Computed values

GW (G₀W₀@PBE) gives wurtzite aluminium nitride in P6$_{3}$mc, no. 186 (+1% (0001) biaxial strain) a calculated E$_{gap}$ of 5.66 eV. Experiment gives unstrained AlN (P63mc) a band gap of 6.28 eV.
revPBE predicts that A15 Nb3Ga in Pm-3n has a density of states within about 0.2 eV of the Fermi energy of 1.475 states/eV per atom.
DFT (PBEsol) predicts that PbZnS$_{2}$ in P6$_{3}$mc, no. 186 has a m$_{e}$* of 0.41 m₀.
PET-MAD-S 1.6 (machine-learned potential) gives GaBP$_{2}$ in P-4m2, no. 115 (-1.5% (001) biaxial strain) a volume of 15.3 Å3/atom.
GFN1-xTB (tight binding) gives hexagonal close-packed titanium (under an applied pressure of 6 GPa) a volume of 17.6 Å3/atom. In the lab, Ti (P63/mmc) at ambient pressure shows a volume of 17.66 Å³/atom (diffraction).
DFT (PBEsol) predicts that HfNbTiN$_{3}$ in I4mm, no. 107 has a calculated E$_{gap}$ of 0.00 eV.
DFT (PBEsol) gives PdAgSn2 in P-3m1 a mass density of 8.931 g cm⁻³, a mean nearest-neighbor separation of 2.739 Å, a lattice constant a of 4.166 Å, a c-axis length of 5.589 Å and an average Ag-site bond length (8 nearest neighbors) of 2.834 Å.
DFT (PBEsol) predicts that tetragonal platinous sulfide (uniaxial strain ε = +1% along [001]) has a single-crystal elastic constant C33 of 326.9 GPa, a single-crystal elastic constant C44 of 31.26 GPa, an E(ε) − E(0) of 1.045 meV atom⁻¹, a longitudinal stress in uniaxial tension (+) or compression (−) of 1.884 GPa, a Voigt-Reuss-Hill Poisson ratio ν$_{VRH}$ of 0.391 and a longitudinal wave velocity of the polycrystalline aggregate of 4.337 km/s.
DFT (PBEsol) predicts that zinc-blende ZnSe in F-43m (remark: without LO-TO splitting) has a highest-frequency Γ mode without LO–TO splitting of 209 cm-1. Measurements on it find a highest zone-centre phonon of 205 cm⁻¹ (zinc blende, powder, 300 K, Raman scattering).
DFT (PBEsol) predicts that BaZn in Pm-3m, no. 221 (remark: doubtful) has a mean linear expansion coefficient α at 300 K of 19.59 10⁻⁶/K.
DFT (PBEsol) predicts that 2H-elemental silicon has a calculated E$_{gap}$ of 0.29 eV. When Si (P63/mmc) is measured, the band gap is 1.2 eV (4-layer polytype, optical transmission).
DFT (PBEsol) predicts that zincblende boron monophosphide (under an applied pressure of 4 GPa) has a lattice thermal conductivity (κ$_{xx}$ + κ$_{yy}$ + κ$_{zz}$)/3 at 300 K of 575.8 W/(m·K) and an average lattice thermal conductivity of the isotopically pure crystal at 300 K of 652.4 W/(m·K). Measurements on BP (zincblende, F-43m) at ambient pressure find a thermal conductivity of 4.6 W/(cm K), or 460 W/(m K).